Calculated properties

formula  space group  system  observed  method  remark  calculated smallest direct gap [eV]
hexagonal WO₃  P6/mmm  -  WO3 (P21/c): smallest direct gap 3.5 eV (direct optical gap, photoelectrochemical)  PBE  -  1.388
cubic BaZrO3  Pm-3m  -  smallest direct gap 4.86 eV (cubic perovskite, UV-visible transmittance)  r2SCAN  -  3.900
ZrPtS4  -  sheet  -  PBEsol  -  1.006
Ta₂O₅  Pbam  [010]–[100] shear strain: +1.12%  unstrained Ta2O5 (Amm2): band gap 4.0 eV (powder, diffuse reflectance)  HSE06@PBE  -  4.824
InAl₂BN₄  P3m1  -  -  HSE06@PBE  -  2.426
InGaN₂  P4̄m2  uniaxial strain ε = +4.5% along [001]  In0.5Ga0.5N (alloy, wurtzite, P63mc): band gap 1.75 eV (film, 295 K, optical absorption)  HSE06@PBE  -  1.187
Ga₄TeSe₃  P3m1  uniaxial strain ε = -0.75% along [11̄00]  -  MS2  -  0.813
Sn₃Se₂  P2₁/m  using the Sn₃Te₂ cell parameters  -  PBEsol  doubtful: the gap is so narrow that the bands may be crossed or inverted  0.115
HfSnS₄  P3m1  [11̄00]–[112̄0] shear strain: +1.5%  -  GW (G₀W₀@PBE)  -  2.595
tausonite (SrTiO₃)  -  -3% isotropic strain within the (111) plane  unstrained SrTiO3 (cubic perovskite, Pm-3m): smallest direct gap 3.77 eV (single crystal, 300 K, spectroscopic ellipsometry)  HSE06  -  3.569
WS₂  P6₃/mmc  -  smallest direct gap 1.98 eV (300 K, A exciton transition energy, exciton binding not added)  HSE06  -  2.328
ZrSi₂N₄  R3m  using the GeSi₂N₄ cell parameters  -  HSE06@PBE  -  3.572
K₂SbNbO₆  Pmm2  -3% isotropic strain within the (100) plane  -  PBEsol  -  1.981
Al2Ge4O11  P-1  +1% uniaxial strain along [010], other dimensions held  -  rev-vdW-DF2  -  2.069
GaS  P-6m2  on the lattice of GaSe  unstrained GaS (hexagonal, P63/mmc): smallest direct gap 3.05 eV  HSE06@PBE  -  1.583
zinc-blende BP  -  (110) in-plane biaxial strain of +2.4%, no out-of-plane cell relaxation  BP (F-43m): smallest direct gap 4.25 eV (film, photo- and electroreflectance)  PBE0  -  4.587
Zn₂InAl₃O₈  Cm  uniaxial strain ε = +1% along [100]  -  PBE  -  2.057
Cd₃HgZnTe₅  Cm  -  -  r2SCAN  -  0.816
HfSn₃O₈  Cmmm  -  -  r2SCAN  -  2.650
SrCa₂F₆  I4/mmm  -2% isotropic strain within the (001) plane  -  PBE0  -  9.927
LaCuOSe  P4/nmm  +2% biaxial strain in the (001) plane  unstrained LaCuOSe (ZrCuSiAs type, P4/nmm): band gap 2.8 eV  mBJ  -  1.744
Mg₂SnSiO₆  R3  -  -  HSE06  -  5.528
Ba₂ZrTiO₆  P4mm  initial structure: P4mm  -  PBE  -  2.411
NiAs₂  C2/c  -  NiAs2 (β, rammelsbergite, marcasite type, Pnnm): band gap 0.05 eV (ceramic, approximate thermal gap from 400-500 K data, sintered sample, resistivity versus temperature)  LDA  -  0.492
SrCeO₃  P3m1  -  -  HSE06  -  3.551
WMoSSe₃  P3m1  -  -  PBE  -  1.488
CdZnTe₂  P4̄m2  -  -  PBE  -  0.721
ScAlN₂  P4/mmm  -  -  revPBE  -  0.736
Ga₃Al₃PAs₅  P3m1  using the In₃Al₃PAs₅ cell parameters  -  PBEsol  -  0.458
kyawthuite (BiSbO₄)  C2/c  -1% isotropic strain within the (001) plane  -  HSE06@PBE  -  4.467
HfZrSi₂O₈  I4̄m2  -  -  PBEsol  -  5.166
Ge₇Si₃  R3m  uniaxial strain ε = -3% along [112̄0]  -  PBEsol  doubtful: the gap is so narrow that the bands may be crossed or inverted  0.226